With r2SCAN, we obtain for indium replacing iron (In_Fe) in FeSi in Pm-3m, #221 (1-in-16 replacement) a unit cell dimension a of 2.771 Å, an average nearest-neighbor distance at the 8-coordinate dopant site of 2.559 Å and a change in average atomic volume of 4.927 %.

Calculations on rock-salt TaC in Fm-3m with r2SCAN yield a unit cell dimension a of 13.39 Å. Measurements on it find a = 4.454 Å (cubic).

With r2SCAN, we obtain for cadmium replacing niobium (Cd_Nb) (8-fold site) in Mn5Si3-type Nb5Si3 (1-in-20 replacement) a unit cell dimension a of 7.552 Å, a lattice constant c of 5.285 Å, an average nearest-neighbor distance at the 8-coordinate dopant site of 2.717 Å and a change in average atomic volume of 0.516 %.

Calculations on CaV4O10 in Pm with r2SCAN yield a unit cell dimension a of 4.753 Å, a lattice constant b of 3.586 Å and a lattice constant c of 11.29 Å.

Calculations on lithium replacing zinc (Li_Zn) (site 1 of 2) in Cd2Zn3Se5 in Cm, #8 (1-in-9 replacement) with r2SCAN yield a unit cell dimension a of 7.145 Å, a lattice constant b of 20.78 Å, a lattice constant c of 4.113 Å, an average nearest-neighbor distance at the 4-coordinate dopant site of 2.514 Å and a change in average atomic volume of -0.112 %.

Calculations on MgNbPt2 in P4/mmm, #123 with r2SCAN yield a unit cell dimension a of 2.879 Å and a lattice constant c of 7.637 Å.

With HSE06, we obtain for Hf3SnO8 in C2/m, #12 a unit cell dimension a of 9.641 Å, a lattice constant b of 6.435 Å and a lattice constant c of 4.820 Å.

Calculations on Ag3ScBi2 in C2/m, #12 with PBEsol yield a unit cell dimension a of 8.036 Å, a lattice constant c of 7.044 Å, a calculated density of 9.937 g/cm3, an average nearest-neighbour interatomic distance of 2.897 Å and a mean bond length at the Ag site for 7-fold coordination of 2.903 Å.

Calculations on Cs3Cl2Br in P-3m1, #164 with r2SCAN yield a unit cell dimension a of 5.027 Å and a lattice constant c of 12.31 Å.

With r2SCAN, we obtain for niobium replacing silicon (Nb_Si) in Si2CN4 in Pc, #7 (1-in-8 replacement) a unit cell dimension a of 7.266 Å, a lattice constant b of 5.544 Å, a lattice constant c of 4.941 Å, an average nearest-neighbor distance at the 4-coordinate dopant site of 1.982 Å and a change in average atomic volume of 2.862 %.

With r2SCAN, we obtain for Ag substituting for Cu in La2CuIn7 in P4mm (1 in 4) a unit cell dimension a of 4.698 Å, a lattice constant c of 11.80 Å, an average nearest-neighbor distance at the 5-coordinate dopant site of 2.734 Å and a change in average atomic volume of 0.878 %.

With r2SCAN, we obtain for Ga substituting for Rh in CaRhN in P42/mmc (1 in 8) a unit cell dimension a of 3.746 Å, a lattice constant c of 6.836 Å, an average nearest-neighbor distance at the 2-coordinate dopant site of 1.844 Å and a change in average atomic volume of -1.225 %.

Calculations on silver replacing copper (Ag_Cu) (7-fold site) in Sc3Cu7Zn2 in R-3m, #166 (4.76% Ag substitution) with r2SCAN yield a unit cell dimension a of 5.032 Å, a lattice constant c of 24.32 Å, an average nearest-neighbor distance at the 7-coordinate dopant site of 2.587 Å and a change in average atomic volume of 1.384 %.

With r2SCAN, we obtain for Cs2MgPbAs2 in P-4m2, #115 a unit cell dimension a of 5.064 Å, a lattice constant c of 8.229 Å, a calculated density of 5.093 g/cm3, an average nearest-neighbour interatomic distance of 3.226 Å and a mean bond length at the As site for 4-fold coordination of 2.907 Å.

Calculations on phosphorus replacing sulfur (P_S) (site 2 of 3) in a sheet of Sn2S3Te (1-in-18 replacement) with r2SCAN yield a unit cell dimension a of 3.688 Å, a lattice constant b of 6.630 Å, a distance between the outermost atomic planes of 3.748 Å, an average nearest-neighbor distance at the 3-coordinate dopant site of 2.558 Å and a relative change in area per atom of -1.399 %.

Calculations on Zn substituting for Mg in CaMg2Pd9 in P4/mmm (1 in 4) with r2SCAN yield a unit cell dimension a of 3.999 Å, a lattice constant c of 11.83 Å, an average nearest-neighbor distance at the 12-coordinate dopant site of 2.757 Å and a change in average atomic volume of -0.656 %.

Calculations on Ba2HfS2Se2 in I4/mmm with HSE06 yield a unit cell dimension a of 4.960 Å, a lattice constant c of 16.41 Å, a calculated density of 5.556 g/cm3, an average nearest-neighbour interatomic distance of 2.756 Å and a separation of the closest pair of atoms of 2.480 Å.

Calculations on Ca4NAsTe in Cmcm, #63 with r2SCAN yield a unit cell dimension a of 6.664 Å, a lattice constant b of 15.52 Å and a lattice constant c of 6.671 Å.

With r2SCAN, we obtain for InAu3Sn in Pmmn, #59 a unit cell dimension a of 3.899 Å, a lattice constant b of 5.691 Å, a lattice constant c of 9.575 Å, a calculated density of 12.89 g/cm3, an average nearest-neighbour interatomic distance of 2.804 Å and a mean bond length at the Sn site for 8-fold coordination of 2.965 Å.

With PBEsol, we obtain for Sr2PrSbO6 in P2_1/c, #14 a unit cell dimension a of 5.849 Å, a lattice constant b of 5.974 Å and a lattice constant c of 10.16 Å. When it is measured, a = 5.879 Å (powder X-ray diffraction, on the paper's own axes).

Calculations on HfZrSbAs in P-6m2, #187 with r2SCAN yield a unit cell dimension a of 3.921 Å, a lattice constant c of 13.24 Å, a calculated density of 8.787 g/cm3, an average nearest-neighbour interatomic distance of 2.738 Å and a separation of the closest pair of atoms of 2.658 Å.

With r2SCAN, we obtain for Si3C2Ge in P-4m2, #115 a unit cell dimension a of 3.288 Å and a lattice constant c of 14.65 Å.

Calculations on nickel replacing hafnium (Ni_Hf) in CdI2-type HfSe2 (1-in-18 replacement) with r2SCAN+rVV10 yield a unit cell dimension a of 3.743 Å, a lattice constant c of 6.190 Å, an average nearest-neighbor distance at the 6-coordinate dopant site of 2.474 Å and a change in average atomic volume of -0.940 %.

Calculations on sulfur replacing oxygen (S_O) (site 4 of 5) in RbLaW2O8 in C2/m, #12 (1-in-16 replacement) with HSE06 yield a unit cell dimension a of 10.46 Å, a lattice constant b of 11.26 Å, a lattice constant c of 7.726 Å, an average distance from the dopant site to its nearest neighbor of 2.186 Å and a change in average atomic volume of 3.755 %.

Calculations on vanadium replacing tin in Cu2ZnSnS4 in Pmn2_1, #31 (1-in-4 replacement) with HSE06 yield a unit cell dimension a of 7.619 Å, a lattice constant b of 6.624 Å, a lattice constant c of 6.303 Å, an average nearest-neighbor distance at the 4-coordinate dopant site of 2.244 Å and a change in average atomic volume of -1.734 %.

Calculations on Li18Th9As16Se2 in R3m, #160 (well-separated dopants) with r2SCAN yield a unit cell dimension a of 12.86 Å, a lattice constant c of 21.01 Å and a shortest Se–Se distance of 6.997 Å.

With PBEsol, we obtain for iron replacing molybdenum (Fe_Mo) in Hf2MoO6 in P-1, #2 (1-in-4 replacement) a unit cell dimension a of 3.276 Å, a lattice constant b of 4.069 Å, a lattice constant c of 7.824 Å, an average nearest-neighbor distance at the 6-coordinate dopant site of 2.121 Å and a change in average atomic volume of -0.243 %.

With r2SCAN, we obtain for CaAgF3 in R3c a unit cell dimension a of 5.986 Å and a lattice constant c of 14.97 Å.

With r2SCAN, we obtain for germanium replacing arsenic (Ge_As) (site 3 of 3) in In4GaAs3Sb2 in R3m, #160 (1-in-12 replacement) a unit cell dimension a of 4.369 Å, a lattice constant c of 54.35 Å, an average nearest-neighbor distance at the 4-coordinate dopant site of 2.562 Å and a change in average atomic volume of -0.251 %.

With r2SCAN, we obtain for Sn2Ge3SeTe4 in Imm2, #44 a unit cell dimension a of 4.220 Å, a lattice constant b of 6.092 Å, a lattice constant c of 22.69 Å, a calculated density of 5.948 g/cm3, an average nearest-neighbour interatomic distance of 2.843 Å and a separation of the closest pair of atoms of 2.662 Å.

Calculations on tantalum replacing germanium (Ta_Ge) in A15 Nb3Ge in Pm-3n, #223 (1-in-8 replacement) with r2SCAN yield a unit cell dimension a of 5.160 Å, an average nearest-neighbor distance at the 12-coordinate dopant site of 2.910 Å and a change in average atomic volume of 0.765 %.

With r2SCAN, we obtain for scandium replacing calcium (Sc_Ca) in B1 CaO (3.7% Sc substitution) a unit cell dimension a of 4.778 Å, an average nearest-neighbor distance at the 6-coordinate dopant site of 2.226 Å and a change in average atomic volume of -1.053 %.